Q: What does HSE06 give for H on the F site (HF) (site 1 of 2) in Cd$_{4}$OF$_{6}$ [#137] (site fraction 1/24)?
A: The a-axis length is 7.515 Å, the c is 5.476 Å, the average distance from the dopant site to its 4 nearest neighbors is 2.292 Å and the ΔV$_{atom}$/V$_{atom}$ is -0.050 %.

Task: estimate the PBEsol result for ZrAgAl [#189].
Answer: compression modulus 124 GPa

In the lab, TiO2 (P42/mnm) shows a volume of 10.39 Å³/atom (300 K, diffraction).
Q: What does PBEsol give for titanium(IV) oxide (TiO$_{2}$) [#194]?
A: The V/N is 24.2 Å³/atom.

Task: estimate the r2SCAN+SOC result for a neutral missing Se atom (VSe) in Sc$_{10}$As$_{3}$Se$_{3}$ [#189] (32-atom supercell, referenced to the pure elements) (remark: doubtful: it includes the strain energy of another functional's geometry).
Answer: formation enthalpy 4.51 eV